[HSE06] HfSSe (P3m1), sheet, 1 layer: theoretical E_gap = 1.45 eV
[PBE+D3(BJ)] 3R-moly disulfide, 2D sheet, thickness of 2 layers (remark: doubtful): E_vac − E_VBM = 5.41 eV [experimental value: MoS2 (2H monolayer, P63/mmc): ionisation energy 6.02 eV (monolayer, UPS)]
[PBE] ZrAgGe (I4/mmm): D(E) averaged from about 0.2 eV below to about 0.2 eV above EF = 0.285 states/eV per atom
[PBE+D3(BJ)] monoclinic SnTiSSe₃ (#8), 2D sheet, thickness of 2 layers: D(E) averaged from about 0.2 eV below to about 0.2 eV above EF = 0.217 states/eV per atom
[LDA] monoclinic Ni₂MoFe₂ (#12) (remark: doubtful: it includes the strain energy of another functional's geometry): excess enthalpy over a mechanical mixture of C2/m Fe₃Ni₂ and C2/m Mo₃Ni₂ = 41.22 meV per atom
[optB88-vdW] hexagonal NbSe₂ (niobium(IV) selenide) (#194), 2D sheet, thickness of 4 layers: D(E) averaged from about 0.2 eV below to about 0.2 eV above EF = 0.932 states/eV per atom
[PBE+D3] rhombohedral Sr₂N (distrontium nitride) (#166), N-site B, dopant: B, 25%: D(E) averaged from about 0.4 eV below to about 0.4 eV above EF = 0.673 states/eV per atom
[r2SCAN] orthorhombic Al₅P₃As₂ (#44), (100) slab, d_slab = 3.9 Å (remark: doubtful: it includes the strain energy of another functional's geometry): surface energy σ = 0.76 J/m^2